## stannite copper zinc germanium sulfide in #121
rSCAN results
theoretical E<sub>g</sub>: 0.82 eV
experiment: band gap = 2.25 eV (stannite, 300 K, direct)

## Al<sub>12</sub>Mn in #204, [111] axis strained uniaxially by +0.75%
r²SCAN results
theoretical E<sub>g</sub>: 0.00 eV

## Cr<sub>3</sub>Hf<sub>2</sub>N<sub>6</sub>Nb in #156
HSE06 results
theoretical E<sub>g</sub>: 0.00 eV

## BiSbTe<sub>3</sub>, nanosheet, +4% uniaxial strain along the shortest lattice vector, other dimensions fixed
HSEsol results
theoretical E<sub>g</sub>: 0.87 eV

## fluorite-type tin dioxide
HSE06 results
remark: doubtful: two programs disagree under PBEsol
theoretical E<sub>g</sub>: 1.80 eV
experiment: SnO2 (P42/mnm): band gap = 3.6 eV (bulk)

## Ag<sub>2</sub>GeS<sub>3</sub> in #9, +3% equibiaxial strain in (001)
MN15 results
theoretical E<sub>g</sub>: 3.11 eV
experiment: unstrained Ag2GeS3 (Cmc21): band gap = 1.98 eV (optical absorption edge)

## Mo<sub>3</sub>S<sub>5</sub>Se in #156
rev-vdW-DF2 results
theoretical E<sub>g</sub>: 0.68 eV

## C12H18Cd2Cl4N6S2 in P-1
B1WC results
theoretical E<sub>g</sub>: 4.34 eV

## Fe<sub>2</sub>NiSn in #123, using the Ir<sub>2</sub>NiSn cell parameters
HISS results
theoretical E<sub>g</sub>: 0.00 eV

## C<sub>8</sub>H<sub>26</sub>In<sub>2</sub>N<sub>4</sub> in #2
HISS results
theoretical E<sub>g</sub>: 4.74 eV

## Pd<sub>5</sub>SeY in #123, using the YPd<sub>5</sub>Te cell parameters
HSE06 results
theoretical E<sub>g</sub>: 0.00 eV

## As<sub>6</sub>C<sub>6</sub>Mn<sub>2</sub>Ru in #162
HSE12s results
remark: not the ground state
theoretical E<sub>g</sub>: 0.75 eV